First-principles data

* Co$_3$Ir (P$\bar{6}$m2): LDA (remark: doubtful: it includes the strain energy of another functional's geometry) formation enthalpy 0.10 eV per atom
* ordered W$_{0.5}$Mo$_{0.5}$Te$_2$, nanosheet, isotropic in-plane strain of +2.4%: PBE (remark: without LO-TO splitting) ω$_{max}$(Γ) 266 cm^-1
* AgCd$_2$CCl (Imma), Cm site ordering: r2SCAN total-energy difference E − E(ordered P4mm) -11.22 meV atom⁻¹
* Cd2ZnTe3 (P3m1), -3.6% biaxial strain in the (0001) plane: HSE06@PBE calculated energy gap 1.23 eV
* Cu3Au-type ScPt$_3$: PBEsol K$_0$ 230 GPa
* Li$_2$IrReO$_6$ (R3): PET-OMat-S (machine-learned potential) cell volume per atom 10.2 Å^3/atom
* SnGeSi$_2$O$_8$ (P2/m), uniaxially strained by +3% along [010]: PBE cell parameter a 4.395 angstrom, b-axis lattice constant 2.976 angstrom, c 8.838 angstrom, calculated density 5.395 g/cm3, average nearest-neighbor distance 1.842 angstrom, minimum distance from Sn to its nearest neighbors 2.030 angstrom
* germanium dioxide (GeO$_2$) (C2/c): PBE cell volume per atom 16.6 Å^3/atom [experiment: GeO2 (P42/mnm): volume = 9.20 Å³/atom (diffraction)]
* BaSnO2S (P4/mmm): MACE-MPA-0 (machine-learned potential) cell volume per atom 18.6 Å^3/atom
* HfZrN$_2$Cl$_2$, nanosheet: PBEsol calculated direct gap E$_g$,dir 2.234 eV
* ScAg$_4$ (I4/m), lattice fixed to that of ScCd$_4$: PBEsol average nearest-neighbor distance 2.994 angstrom, mean distance d$_{avg}$ of the 12 nearest atoms from the Ag site 3.087 angstrom
* La$_3$Mn$_4$Si$_6$ (P$\bar{3}$m1): PBE formation enthalpy -0.32 eV per atom
* CdMg4O5 (I-4m2), -0.8% biaxial strain in the (001) plane: r2SCAN cell parameter a 3.260 angstrom, c 23.71 angstrom, calculated density 3.817 g/cm3, average nearest-neighbor distance 1.994 angstrom, minimum distance from Mg to its nearest neighbors 1.965 angstrom, longest Mg–X distance (X = first-shell neighbor) 1.980 angstrom
* barium disilicide (BaSi$_2$) (P6/mmm), uniaxially strained by +1% along [1$\bar{1}$00]: AM05 density of states N(E) averaged over approximately E$_F$ ± 0.2 eV 0.595 states/eV per atom
* CuPtSb (F$\bar{4}$3m): PBE density of states N(E) averaged over approximately E$_F$ ± 0.2 eV 0.487 states/eV per atom, average v$_F$ 8.294 10⁵ m/s, shear modulus (VRH average) 5.55 GPa, isotropic Young's modulus in the Voigt–Reuss–Hill (VRH) scheme 16.38 GPa, elastic stiffness c11 119.0 GPa, elastic stiffness c12 114.4 GPa
* Zr$_4$AlC$_3$ (P6$_3$/mmc): MACE-MPA-0 (machine-learned potential) shear modulus (VRH average) 125.6 GPa, isotropic Young's modulus in the Voigt–Reuss–Hill (VRH) scheme 308.3 GPa, elastic stiffness c11 361.2 GPa, elastic stiffness c12 108.2 GPa, elastic stiffness c13 103.1 GPa, elastic stiffness c33 344.2 GPa